Computed values

Within DFT-PBEsol, La$_{4}$Au$_{3}$Cu in Pmm2, orthorhombic is found to have a volume of 26.0 Å³/atom.
Sn$_{3}$Pb$_{3}$STe$_{5}$ in Cm, monoclinic was studied in PET-OMAD-S (machine-learned potential), where its volume equals 30.9 Å³/atom.
FeAlSn in I4mm (+1.5% biaxial strain in the (001) plane) was studied in SOGGA11, where its volume equals 16.7 Å³/atom.
In$_{2}$Al$_{5}$As$_{4}$Sb$_{3}$ in R3m, rhombohedral (+0.75% uniaxial strain parallel to [0001]) was studied in SOGGA, where its volume equals 26.9 Å³/atom.
Within DFT-r2SCAN, ZrCo$_{2}$P$_{2}$ in I4/mmm, tetragonal is found to have a volume of 12.7 Å³/atom.
MgVF6 in C2/m (C2/m order with 100% unlike pairs) was studied in MACE-MPA-0 (machine-learned potential), where its volume equals 14.9 Å³/atom.
Within PET-OMat-S (machine-learned potential), MgSnZnSe3 in P3m1 is found to have a volume of 22.7 Å³/atom.
C15 ScNi$_{2}$ was studied in AM05, where its volume equals 13.2 Å³/atom. Measurements on it find a volume of 13.84 Å³/atom (diffraction).
GeBi$_{2}$S$_{2}$Te$_{2}$ in Imm2, orthorhombic was studied in DFT (LDA), where its volume equals 28.4 Å³/atom.
Within DFT-PBEsol, Sr$_{2}$TaNbN$_{2}$O$_{4}$ in I4, tetragonal is found to have a volume of 13.0 Å³/atom.
scheelite-type samarium orthoarsenate was studied in r2SCANh, where its volume equals 12.3 Å³/atom.
Li$_{2}$ZnSn in F$\bar{4}$3m, cubic was studied in MS0, where its volume equals 16.4 Å³/atom. In the lab, Li2ZnSn (Fm-3m) shows a volume of 18.38 Å³/atom (diffraction).
MnPtS$_{4}$ in C2/m, monoclinic was studied in rev-vdW-DF2, where its volume equals 17.8 Å³/atom.
TiCoPtAl in F$\bar{4}$3m, cubic was studied in WC, where its volume equals 13.7 Å³/atom.
Cs$_{2}$UO$_{4}$ (caesium uranate) in I4/mmm, tetragonal ((001) plane strained biaxially by +1.5%) was studied in r2SCAN+D3(BJ), where its volume equals 20.8 Å³/atom.
Within DFT-r2SCAN, Hf$_{6}$RuGa$_{2}$ in P$\bar{6}$2m, hexagonal (at 8 GPa) is found to have a volume of 18.4 Å³/atom.